First-principles data

Within DFT (LDA), the point defect P_C (next to 4 V and 2 Zr) in ZrVC2 in P4/mmm, no. 123 (sublattice concentration 1/16) is found to have a DOS within ~0.4 eV of EF of 0.416 states/eV per atom.

Within DFT (PBE), the (11-20) surface of CoCuSi4 in R-3m (3.8 Å film) (remark: doubtful: it includes the strain energy of another functional's geometry) is found to have a γ_surf of 1.23 J/m^2.

the (001) hafnium diselenide surface in P21/c, no. 14 (6.6 Å thick layer) was studied in HSE06@PBE, where its valence band maximum below the vacuum level equals 6.59 eV.

the (001) AuSn2Sb2 surface in C2/c, no. 15 (9.8 Å thick layer) was studied in DFT (PBEsol), where its work function equals 4.23 eV.

Within DFT (r2SCAN), the (010) NiCu5 surface in C2/m, no. 12 (3.8 Å thick layer) (remark: doubtful: it includes the strain energy of another functional's geometry) is found to have a γ_surf of 1.87 J/m^2.

Within DFT (PBE), the point defect V_Nb[0] in NbWB4 in P-6m2, no. 187 (48-atom cell, μi = μi(pure element)) is found to have a defect formation energy of 4.58 eV.

BaSr2Ti3O9 in P4/mmm was studied in hybrid DFT (HSE06), where its computed width of the largest electronic gap close to EF equals 3.276 eV and its computed energy gap between occupied and unoccupied states equals 3.276 eV.

An isolated sheet of MnBi2Te4 in R-3m, no. 166 (layer count 2) was studied in PBE+D3(BJ), where its conduction band minimum below the vacuum level equals 4.10 eV.

Within DFT (PBE), the (010) MgZn2SeTe2 surface in Imm2, no. 44 (6.4 Å thick layer) is found to have a valence band maximum below the vacuum level of 5.20 eV.

rock-salt YN in Fm-3m was studied in DFT (r2SCAN), where its lattice parameter along the a axis equals 4.896 angstrom, its crystallographic density Dx equals 5.823 g/cc, its average nearest-neighbour interatomic distance equals 2.448 angstrom and its average distance d_avg from Y to the 6 nearest atoms equals 2.448 angstrom. As measured, YN (Fm-3m) has a = 4.877 Å (NaCl type, 296 K) and a density of 5.89 g/cm³ (X-ray density).

InAlPBi in Cm, no. 8 was studied in PET-OMat-S+D3(BJ) (machine-learned potential), where its atomic volume equals 28.7 Å3/atom.

SnGe in Iba2 was studied in DFT (r2SCAN), where its atomic volume equals 26.3 Å3/atom.

Within DFT (PBE), the point defect V_Ir[0] in TiIrSi in Pnma, no. 62 (24 atoms/cell) (remark: doubtful: the average over energy may be far from the value at the Fermi level itself, and can even change the other way) is found to have a DOS within ~0.4 eV of EF of 0.671 states/eV per atom.

CdZn5Te2SSe3 in Cm, no. 8 was studied in PET-OMAD-S (machine-learned potential), where its G_VRH equals 23.82 GPa, its Young's modulus (Voigt–Reuss–Hill average) equals 62.66 GPa, its max. Γ phonon freq. (computed cell) equals 288.1 cm^-1, its excess enthalpy over a mechanical mixture of Cm CdZn5S3Se3 and Cm CdZn5Te3Se3 equals 5.661 meV/atom, its Poisson's ratio (Voigt–Reuss–Hill average) equals 0.315 and its polycrystalline longitudinal elastic wave velocity vl equals 4.031 km/s.

Within DFT (PBEsol), Al2Cu in Immm is found to have an atomic volume of 14.3 Å3/atom. Measurements on Al2Cu (I4/mcm) find a volume of 14.96 Å³/atom (diffraction).

Within PET-OMat-S (machine-learned potential), GaAlN2 in Pmn21 is found to have an atomic volume of 11.2 Å3/atom.

the (110) B2 AuZn surface (6.7 Å thick layer) was studied in DFT (PBE), where its average nearest-neighbour interatomic distance equals 2.754 angstrom, its slab thickness between the outermost nuclei equals 4.674 angstrom and its minimum nearest-neighbour distance equals 2.747 angstrom.

the (010) marcasite iron disulfide surface (8.1 Å thick layer) was studied in DFT (PBE) (remark: doubtful), where its valence band maximum below the vacuum level equals 4.97 eV.

Within DFT (PBEsol), the (11-20) In2AsSb surface in P3m1, no. 156 (4.4 Å thick layer) is found to have a valence band maximum below the vacuum level of 5.15 eV.

Within DFT (PBE), the point defect Bi_Pb in PbGe in F-43m, no. 216 (doped with 12.5% bismuth) is found to have a DOS within ~0.4 eV of EF of 0.239 states/eV per atom.

Within SevenNet-0+D3(BJ) (machine-learned potential), Ga2BP3 in Pm is found to have an enthalpy of formation of -0.27 eV atom⁻¹.

The point defect Cl_O (site 3 of 3) in tantalum pentoxide in Pmmn, no. 59 (doped with 2.5% chlorine) was studied in DFT (PBEsol), where its lattice parameter along the a axis equals 3.852 angstrom, its lattice parameter b equals 13.18 angstrom, its lattice constant c equals 3.845 angstrom, its ⟨d⟩ from the doped site to its 2 NNs equals 2.454 angstrom and its per-atom volume change ΔV/V0 equals 1.141 %.

A sheet of TaS2 in R-3m (1 layer) was studied in MS2, where its DOS within ~0.2 eV of EF equals 0.473 states/eV per atom.

the (100) α-tungsten diphosphide surface (3.7 Å thick layer) was studied in DFT (PBEsol), where its work function equals 4.75 eV.